Computed values

Calculations on trigonal SbPbAsO6 (#149) with PBE yield a hole mass (harmonic mean over directions) of 0.668 m_e.
Calculations on tetragonal RhPtAl2 (#123) ((001) in-plane biaxial strain of -2.25%) with PBEsol yield a strain normal to the (001) plane of 4.423 %.
With SevenNet-l3i5 (machine-learned potential), we obtain for CsHfBr3 (P63/mmc) a bulk modulus of 9 GPa.
Calculations on L12 PtNi3 with PBEsol yield an elastic Debye temperature of 412.0 K.
With r2SCAN, we obtain for trigonal Mg3SSeTe (#156) a lowest optical phonon at the zone centre (negative if imaginary) of 26.71 cm⁻¹.
With PBEsol, we obtain for monoclinic ordered Ga0.75Al0.25Sb (#8) (Cm ordering, 46% unlike pairs) a formation energy of -0.11 eV/atom.
With HSE06@PBE, we obtain for orthorhombic Pb2HfSnO6 (#25) ((010)-plane biaxial strain: +2%, cell clamped out of plane) a theoretical band gap of 3.88 eV.
Calculations on tetragonal Cs2AgSbI6 (#123) (uniaxial [110] strain of -2.25%) with PBE+D3 yield an energy relative to the unstrained cell of 1.763 meV/atom and a uniaxial stress, positive in tension of -0.568 GPa.
With PBE, we obtain for monoclinic HfO2 (P21/c) (remark: doubtful: it includes the strain energy of another functional's geometry) an energy relative to the Pca21 structure of -26.92 meV/atom.
Calculations on rhombohedral W4CoNi (#166) with EAM (force field) (remark: doubtful: it relaxed to a cell whose proportions differ from the given one's by over 8%) yield a lowest optical phonon at the zone centre (negative if imaginary) of 65.25 cm⁻¹.
With PET-OMat-S (machine-learned potential), we obtain for matlockite-type BaFCl (P4/nmm) a volume of 24.3 Å³/atom. Experimentally, BaFCl (P4/nmm) has a volume of 23.56 Å³/atom (diffraction).
Calculations on Ag3CuAl8 (C222) (+0.8% biaxial strain in the (001) plane) with r2SCAN yield a lattice constant a of 5.174 Å, a lattice constant b of 8.739 Å, a lattice constant c of 8.892 Å, a density of 4.981 g/cm³, a mean distance to the nearest neighbour of 2.621 Å and a shortest distance from Ag to its first shell of neighbours of 2.587 Å.
With LAK, we obtain for monoclinic ordered In0.25Ga0.5Al0.25Sb (#8) a hole mass (harmonic mean over directions) of 0.143 m_e.
With MACE-MPA-0 (machine-learned potential), we obtain for Cd4SeTe3 (P3m1) (+2% biaxial strain in the (0001) plane) a volume of 36.1 Å³/atom.
Calculations on hexagonal NbCrSi (#189) (in the unit cell of NbReSi) with PBE yield a density of states within about 0.2 eV of the Fermi level of 0.574 states/eV per atom.
With PBE, we obtain for LaScO3 (P3m1) (remark: doubtful: it includes the strain energy of another functional's geometry) a formation energy of -3.30 eV/atom.
Calculations on trigonal Ga5AlN6 (#156) with PBEsol yield a hole mass (harmonic mean over directions) of 0.525 m_e.
Calculations on InNa3O2 (Pmmm) with PBEsol yield a formation energy of -0.95 eV/atom.
With rev-vdW-DF2, we obtain for trigonal ordered SnS0.5Se0.5Te (#156) a formation energy of -0.20 eV/atom.
With HSE06, we obtain for NaCuH2Se2 (Pccm) a theoretical smallest direct gap of 2.449 eV.
Calculations on rhombohedral ordered Zn3P0.5As1.5 (#166) with PET-OMAD-S (machine-learned potential) yield a formation energy of 0.05 eV/atom.
With SevenNet-0 (machine-learned potential), we obtain for hexagonal Ir2NiCu (#187) a formation energy of 0.11 eV/atom.
With rSCAN, we obtain for tetragonal LaYSc2O6 (#121) an electron effective mass of 0.95 m_e.
With MACE-MPA-0 (machine-learned potential), we obtain for Ta2HfNbCo6Al2 (P3m1) a formation energy of -0.37 eV/atom.